Formula	Space group	System	Functional	Remark	Result	measured
Co3Mn	Pmmm, #47	-	MEAM (force field)	without LO-TO splitting	highest zone-center phonon frequency 246 cm⁻¹	-
wurtzite aluminium nitride	P63mc, #186	-	optB88-vdW	-	calculated widest gap near the Fermi level 4.356 eV; calculated gap between filled and empty levels 4.356 eV	band gap 6.2 eV (2H, direct)
Fe3MnNiPt	P4mm, #99	(110)-oriented surface, 5.4 Å thick	MACE-MPA-0 (machine-learned potential)	-	surface energy 2.24 J/m²	-
Al2InN4Sc	P3m1, #156	(11-20)-oriented surface, 5.0 Å thick	LDA	-	ionization potential 5.04 eV	-
Ni2P2Y	I4/mmm, #139	(100)-oriented surface, 7.7 Å thick	GGA-PBEsol	-	surface energy 1.75 J/m²	-
MoSe3TaTe	P3m1, #156	N_Se (site 1 of 3), 1 in every 12 substituted	r2SCAN+rVV10	-	density of states within about 0.4 eV of the Fermi level 0.342 states/eV per atom	-
cubic caesium iodide	-	(110)-oriented surface, 9.9 Å thick	r²SCAN	-	ionization potential 5.15 eV	CsI (Pm-3m): ionisation energy 6.45 eV (photoelectric threshold)
lithium bismuthate (LiBiO3)	R-3c, #167	(11-20)-oriented surface, 10.9 Å thick	GGA-PBE	-	mean distance to the nearest neighbour 1.971 Å; distance between the film's outermost nuclei 10.35 Å; shortest distance between two atoms 1.876 Å	-
C2SiW	Pmn21, #31	(010)-oriented surface, 19.9 Å thick	r²SCAN	doubtful: the cells may differ in a second way, such as a distortion that only some of them made, so their differences needn't come from the stated change	density of states within about 0.2 eV of the Fermi level 0.621 states/eV per atom	-
AlCu2InO4	P-3m1, #164	neutral V_In, 32-atom supercell, referenced to the pure elements	GGA-PBE	doubtful: it includes the strain energy of another functional's geometry	formation energy 4.64 eV	-
MoS2Te2Ti	P3m1, #156	-	rev-vdW-DF2	-	density of states within about 0.4 eV of the Fermi level 0.477 states/eV per atom	-
CuO2Ti	R-3m, #166	-	GGA-PBEsol	-	density of states within about 0.2 eV of the Fermi level 0.555 states/eV per atom; mean Fermi velocity 3.079 10⁵ m/s	-
BiFS2Sr	P4/nmm, #129	ultrathin sheet, 2-layer-thick film	rev-vdW-DF2	-	calculated band gap 0.67 eV	bulk BiFS2Sr (tetragonal layered, P4/nmm): band gap 1.07 eV (powder, optical absorption)
CNbTi	P3m1, #156	(11-20)-oriented surface, 7.7 Å thick	GGA-PBE	-	mean distance to the nearest neighbour 2.079 Å; distance between the film's outermost nuclei 6.073 Å; shortest distance between two atoms 2.016 Å	-
TiSSe	P63mc	sheet, 2 layers	LDA	-	calculated band gap 0.00 eV	-
Cd2SSe	P3m1, #156	-	r²SCAN	-	volume 27.2 Å³ per atom	-
AlB2N3	Imm2, #44	(100)-oriented surface, 8.2 Å thick	HSEsol	-	calculated band gap 3.73 eV	-
CdMgTe3Zn	P3m1, #156	Ga_Zn, 1 in every 4 substituted	GGA-PBE	doubtful: the moment doesn't fit the electron count, so bands are partly filled on this k-mesh	net spin moment of the cell 0.556 μB; largest spin moment on one atom 0.116 μB	-
Li2Si	R-3m	neutral Li vacancy (13-fold site), 24-atom cell	r2SCAN+D3(BJ)	-	density of states within about 0.4 eV of the Fermi level 0.174 states/eV per atom	-
Bi3Cl12Y	Im-3m, #229	-	r²SCAN	doubtful: the cell and its end members may not have kept one structure	energy of mixing from BiCl3 and YCl3 in the Pm-3m structure 9.188 meV/atom	-
Ge2N4Sn	I-42d, #122	-	GGA-PBE	doubtful	hole mass (harmonic mean over directions) 2.100 m_e	-
WMoO6	P4mm	neutral Mo-on-W antisite, 32-atom cell, from the pure elements	GGA-PBE	doubtful	formation energy 0.96 eV	-
C3Si5	Cm, #8	-	PBE+D3(BJ)	doubtful: it includes the strain energy of another functional's geometry	formation energy 0.30 eV per atom	-
Mg2GeSiN4	Pc	-	PBE0@PBE	-	calculated band gap 5.47 eV	-
Mo	Im-3m	-	r²SCAN	-	density of states within about 0.4 eV of the Fermi level 0.581 states/eV per atom; shear modulus (Hill average) 127.3 GPa; Young's modulus (Hill average) 330.5 GPa; elastic constant C11 494.4 GPa; elastic constant C12 161.5 GPa; elastic constant C44 106.3 GPa	shear modulus 123 GPa (treated as isotropic solid), Young's modulus 324 GPa (bcc, 298 K), C11 466.1 GPa (bcc, single crystal, 300 K), C12 176 GPa (bcc, single crystal, 298 K), C44 109 GPa (body-centered cubic, quoted earlier experiment)
BCoFe	Ima2, #46	-	PET-OMat-S (machine-learned potential)	without LO-TO splitting	highest zone-center phonon frequency 532 cm⁻¹	-
AuCu2	P-3m1, #164	(11-20)-oriented surface, 6.8 Å thick	LDA	-	density of states within about 0.2 eV of the Fermi level 0.280 states/eV per atom	-
SnGeO4	P21212	-	HSE06@PBE	-	calculated band gap 2.64 eV	-
Co4Ni2Rh	R3m, #160	-	SevenNet-l3i5 (machine-learned potential)	-	lowest optical phonon at the zone centre (negative if imaginary) 56.97 cm⁻¹	-
InN4Sc3	Fmmm, #69	-	LDA	-	calculated widest gap near the Fermi level 0.627 eV; calculated gap between filled and empty levels 0.627 eV	-
zirconium dodecaboride (ZrB12)	Fm-3m, #225	(001)-oriented surface, 7.4 Å thick	GGA-PBE	doubtful: it includes the strain energy of another functional's geometry	surface energy 3.83 J/m²	-
Hf2Sn2TeS3Se4	P1	-	PET-OMat-S (machine-learned potential)	-	volume 34.4 Å³ per atom	-